Computed values

| formula | space group | case | theory | result | lab value |
|---|---|---|---|---|---|
| Sr2Eu2In2N | I41/amd | - | r2SCAN+rVV10 | compression modulus 42 GPa | - |
| La2MgNiO6 | R-3 | - | r2SCAN+U | theoretical minimum direct energy gap 1.80 eV | - |
| ReP₃(201) slab | Pnma, no. 62 | - | r²SCAN | surface energy 1.58 J/m^2 | - |
| AlTaO₄(110) slab | C2/m, no. 12 | - | r²SCAN | surface energy 1.07 J/m^2 | - |
| CrVS₃ | R3̄, no. 148 | - | r²SCAN | formation energy per atom -1.10 eV/atom | - |
| Fe19Si12O48 | P-1 | - | r²SCAN | shear modulus 63 GPa; Young's modulus of elasticity 164 GPa | - |
| Ag₂GeTeS₂ | Cc, no. 9 | neutral Ag monovacancy (VAg) | r2SCAN+rVV10 | vacancy-induced change in total magnetic moment 0.00 μ_B | - |
| Lu₆Ge₄O₁₇ | P2/c, no. 13 | - | HSE | V/N 13.7 Å³ per atom | volume = 13.47 Å³/atom (diffraction) |
| Zr₂NbSi₂(211) slab | P4/mbm, no. 127 | - | the study of adsorption in BEEF-vdW (on RPBE's structures) | standard deviation of the hydrogen adsorption energy over the BEEF-vdW ensemble 0.06 eV | - |
| Tb₆Ni₂Ga(110) slab | Immm, no. 71 | spin-restricted | r²SCAN | surface energy 1.11 J/m^2 | - |
| Ta₃GaC | Cmcm, no. 63 | - | r²SCAN | shear modulus 105 GPa; Young's modulus of elasticity 274 GPa | - |
| MgCd₃Te₄ | I4̄2m, no. 121 | - | r2SCAN+rVV10 | compression modulus 42 GPa | - |